Simulation summary

| Crystal | Space group | Case | Theory | Remark | Néel temperature from HSE06 energy mapping [K] | experiment |
|---|---|---|---|---|---|---|
| KAgFeF6 | No. 82 | couplings: orders-hse06, transition: Néel, kelvin: 300 | HSE06 fit to orders, Monte Carlo | classical, and 567 K with the quantum factor | 278 | - |
| CrMoO3 | No. 148 | transition: Néel | HSE06 fit to orders, Monte Carlo | - | 1000 | - |
| AgF2 | Cmce | - | HSE06 fit to orders, Monte Carlo | classical, and 282 K with the quantum factor | 94 | AgF2 (phase not stated): Néel temperature = -110 °C (predominantly antiferromagnetic below this) |
| iron(II,III) oxide | No. 9 | transition: Néel | HSE06 fit to orders, Monte Carlo | - | 501 | - |
| V3O4 | No. 109 | transition: Néel | HSE06 fit to orders, Monte Carlo | - | 319 | - |
| nickel metavanadate | No. 14 | transition: Néel | HSE06 fit to orders, Monte Carlo | - | 10 | NiV2O6 (P-1): Néel temperature = 16.4 K |
| Li2Fe2Ru2O9 | No. 165 | transition: Néel | HSE06 fit to orders, Monte Carlo | - | 830 | - |
| thulium orthoferrite | No. 62 | - | HSE06 fit to orders, Monte Carlo | classical, and 673 K with the quantum factor | 481 | Néel temperature = 631 K (perovskite, Fe sublattice ordering, slightly canted) |
| FeRuO4 | No. 109 | transition: Néel | HSE06 fit to orders, Monte Carlo | - | 479 | - |